Band gap: calculated and measured

colquiriite-type LiSrAlF6: expt.: 10.4 eV (optical gap, optical absorption edge) | calculated: HSE06 9.75 eV; PBE0 10.46 eV; PBEsol 7.43 eV
PdSe2 (Pbca): expt.: 0.4 eV (orthorhombic, polycrystal, thermal gap, p-type); 0.5 eV (layered pentagonal, optical transmission and reflection); 0.49 eV (layered pentagonal, 300 K, photoconductor spectral response) | calculated: r2SCAN 0.00 eV; LDA 0.00 eV; PBEsol 0.00 eV
orthorhombic ZnSb (Pbca): expt.: 0.53 eV (orthorhombic Pbca) | calculated: PBEsol 0.00 eV; LDA 0.00 eV; PBE 0.00 eV
pyrite-type RhTe2: expt.: 0 eV (pyrite type, a metal, no gap) | calculated: AM05 0.00 eV; PBEsol 0.00 eV; r2SCAN 0.00 eV